Calculated properties

## Mn2AlB2 MAB phase, -2% [100] uniaxial strain
r2SCAN results
V/N: 8.8 Å3/atom
expt.: unstrained Mn2AlB2 (Cmmm): volume = 9.35 Å³/atom (diffraction)

## AlSeH (space group P1)
HISS results
computed minimum direct band gap: 3.918 eV

## ScCu2 (space group P6/mmm)
PBEsol results
electronic DOS in a window of about ±0.2 eV centered on the Fermi energy: 0.721 states/eV per atom
average vF: 4.470 10⁵ m/s
Drude plasma energy ħω_p averaged over directions: 5.526 eV
in-plane Drude plasma frequency: 5.988 eV
free-carrier plasma energy in the c direction: 4.460 eV
orientationally averaged ρλ figure of merit: 8.513 10⁻¹⁶ Ω m²

## ReB2 (space group R-3m), +0.8% biaxial strain in the (10-10) plane
r2SCAN results
cell length a: 2.960 angstrom
unit-cell parameter c: 21.15 angstrom
mass density: 12.82 g/cm3
mean nearest-neighbour distance: 1.915 angstrom
minimum distance from Re to its nearest neighbors: 2.175 angstrom
distance from rhenium to the furthest atom in its first coordination sphere: 2.504 angstrom
expt.: unstrained ReB2 (P63/mmc): density = 12.669 g/cm³ (X-ray)

## Co5PtNi2 (space group I4/mmm)
EAM (force field) results
bulk elastic modulus: 187 GPa

## MoCu (space group P4/mmm)
r2SCAN results
bulk elastic modulus: 214 GPa

## SrCd2H6 (space group P-31m)
AFQMC results
cohesion energy: 1.961 eV/atom

## 2H-WSe2 (space group P63/mmc)
PBEsol on HSE06 bands + SOC results
remark: doubtful
300 K electron mobility averaged over x, y and z: 204.5 cm²/Vs
c-axis electron mobility μn (300 K): 207.8 cm²/Vs
expt.: electron mobility = 100 cm²/(V s)

## InAl3Ga3P4Sb3 (space group Cm)
TASK results
computed bandgap: 0.98 eV

## YPd2Sn (space group Fm-3m)
PBEsol results
electronic DOS in a window of about ±0.2 eV centered on the Fermi energy: 0.515 states/eV per atom
average vF: 5.133 10⁵ m/s
Drude plasma energy ħω_p averaged over directions: 4.404 eV
orientationally averaged ρλ figure of merit: 14.35 10⁻¹⁶ Ω m²

## InBPAs (space group P3m1)
PBEsol results
V/N: 19.1 Å3/atom

## Ge (space group R-3m)
vdW-DF results
remark: doubtful
electronic DOS in a window of about ±0.4 eV centered on the Fermi energy: 0.645 states/eV per atom
highest Γ-point phonon frequency of the simulation cell: 137.0 1/cm

## Mg2ZnCdO4 (space group I-4)
DSH results
computed bandgap: 4.54 eV

## LaAg4Al2 (space group I4/mmm)
r²SCAN+D3(BJ)-ATM+SOC results
V/N: 19.0 Å3/atom

## In2AsSb (space group R3m)
LDA results
remark: doubtful: it includes the strain energy of another functional's geometry
ΔHf: -0.11 eV/atom

## La2Rh4FeNiB2 (space group I4/mmm)
PBEsol results
lowest optical phonon frequency at Γ (imaginary shown as negative): 56.41 1/cm